Simulation summary

| crystal | symmetry | case | method | remark | theoretical lowest direct bandgap [eV] | lab value |
|---|---|---|---|---|---|---|
| ZrAsBr | P3m1 | sheet, 3 layers | HSE06@PBE | doubtful: differences from other cells or methods may come from unequal k-meshes, smearings or other settings | 1.051 | - |
| CaZn2Sb2 | P-3m1 | (11-20) surface, 8.7 Å film | PBE | - | 0.812 | bulk CaZn2Sb2 (P-3m1): band gap = 0.26 eV (polycrystal, thermal gap from the Seebeck maximum) |
| NaLiCl2 | P4/mmm | (110) surface, 5.4 Å film | r2SCAN | - | 6.277 | - |
| gamma-InSe | R3m | sheet, 3 layers | HSE06@PBE | - | 1.370 | bulk InSe (rhombohedral, R3m): smallest direct gap = 1.35 eV |
| Pb2SSe | R-3m | (11-20) surface, 8.6 Å film | PBE | - | 1.357 | bulk PbS0.5Se0.5 (alloy, Fm-3m): band gap = 0.33 eV (300 K) |
| MgGeP2 | Pna21 | (010) surface, 16.3 Å film | r2SCAN | - | 1.889 | bulk MgGeP2 (sphalerite, F-43m): band gap = 2.0 eV |
| GeTe | - | (11-20) film, about 8 Å thick | LDA (VWN) | - | 0.821 | - |
| indium aluminum phosphide InAl4P5 | R3m | - | HSE03 | - | 2.633 | - |
| AsGa2P | Pmc21 | (1 1 0)-oriented surface, d_slab = 6.9 Å | HSE06@PBE | - | 2.066 | GaP0.5As0.5 (alloy, F-43m): smallest direct gap = 2.04 eV (polycrystal, 1e+17 carriers per cm³, 300 K, electroreflectance) |
| scandium aluminum gallium nitride ScAlGaN3 | C2/c | (0 1 0)-oriented surface, d_slab = 9.3 Å | r2SCAN | - | 2.003 | - |
| KCaCO3F | P-6m2 | - | PBE | - | 4.354 | - |
| InGaS2 | R3m | sheet, 3 layers | PBE+D3(BJ) | - | 1.179 | - |
| Al2NP | P3m1 | (11-20) surface, 8.7 Å film | r2SCAN | - | 1.531 | - |
| Sc3AlN4 | R-3m | (11-20) surface, 7.7 Å film | HSE06 | - | 1.330 | - |
| CdI2-type magnesium dichloride | - | atomically thin sheet, 3 ML | rVV10 | - | 5.634 | bulk MgCl2 (R-3m): band gap = 9.2 eV |
| diaspore (HAlO2) | Pnma | (010) surface, 5.7 Å film | HSE06@PBE | - | 6.215 | - |